Simulation summary

When rock-salt TiC is calculated with r²SCAN, the volume is 10.2 Å³ per atom. In the lab, TiC (Fm-3m) shows a volume of 10.13 Å³/atom (diffraction).
We ran PET-OMat-S (machine-learned potential) on Sr2PtO2S2 in Imm2, no. 44 (at a pressure of 6 GPa) and found that its volume is 18.0 Å³ per atom.
We ran PBE on Ba2Mn2Sb2O in P63/mmc and found that its volume is 28.0 Å³ per atom. In the lab, Ba2Mn2Sb2O (P63/mmc) shows a volume of 27.50 Å³/atom (diffraction).
We ran PET-MAD-S 1.6 (machine-learned potential) on Li2TaNbO6 in R3 and found that its volume is 10.5 Å³ per atom.
We ran PBEsol on MgLa2Ge2 in P4/mbm, no. 127 and found that its volume is 25.2 Å³ per atom.
We ran PBEsol on RuCo3NiSi10 in Cm, no. 8 (at a pressure of 4 GPa) and found that its volume is 12.7 Å³ per atom.
When TaSiGe2 in P3m1, no. 156 is calculated with PBE, the volume is 23.3 Å³ per atom.
When W3Al5 in Pmmm, no. 47 is calculated with r²SCAN, the volume is 15.0 Å³ per atom.
When CsCl-type YAu is calculated with PET-OMat-S (machine-learned potential), the volume is 23.4 Å³ per atom. In the lab, it shows a volume of 22.54 Å³/atom (diffraction).
When ZrTi4N5 in R-3m, no. 166 (-1% axial strain in the [0001] direction) is calculated with PBEsol, the volume is 9.8 Å³ per atom.
When 3C-Ag (at a pressure of 12 GPa) is calculated with EAM (force field), the volume is 15.6 Å³ per atom. When Ag (Fm-3m) at ambient pressure is measured, the volume is 16.87 Å³/atom (diffraction).
We ran MACE-MPA-0 (machine-learned potential) on Hf2Ti2NbN5 in Cm, no. 8 (+1% axial strain in the [001] direction) and found that its volume is 10.8 Å³ per atom.
When W4MoN5 in P-6m2, no. 187 is calculated with PBEsol, the volume is 10.0 Å³ per atom.
When B2 RuAl is calculated with PBE, the volume is 13.5 Å³ per atom. In experiments on it, the volume is 13.39 Å³/atom (diffraction).
We ran LDA on PtCuAl2 in P2/m, no. 10 (+1.5% biaxial strain parallel to (001)) and found that its volume is 13.9 Å³ per atom.
When HfMoSi in P3m1, no. 156 is calculated with PBEsol, the volume is 17.4 Å³ per atom.
We ran rigid-ion Morse (force field) on SnSi2O6 in C222, no. 21 and found that its volume is 16.8 Å³ per atom.
We ran SevenNet-0 (machine-learned potential) on Sr2ZrTiO6 in P4mm and found that its volume is 13.7 Å³ per atom.
We ran MACE-MPA-0 (machine-learned potential) on Ta2Se5 in Cmmm, no. 65 and found that its volume is 28.2 Å³ per atom.
When TaVO4 in Cmmm, no. 65 is calculated with PBEsol, the volume is 10.9 Å³ per atom.
When AuCr2GaO4 in C2/m, no. 12 (-1% biaxial strain parallel to (001)) is calculated with SevenNet-0 (machine-learned potential) (remark: not the ground state), the volume is 11.9 Å³ per atom.
We ran LDA on TiTaNbC3 in P3m1, no. 156 (+2.25% biaxial strain parallel to (10-10)) and found that its volume is 10.8 Å³ per atom.
When Na4AsI in I4/mmm, no. 139 is calculated with revTPSS, the volume is 31.9 Å³ per atom.
We ran r²SCAN on wurtzite InP and found that its volume is 25.7 Å³ per atom. In the lab, InP (F-43m) shows a volume of 25.27 Å³/atom (diffraction).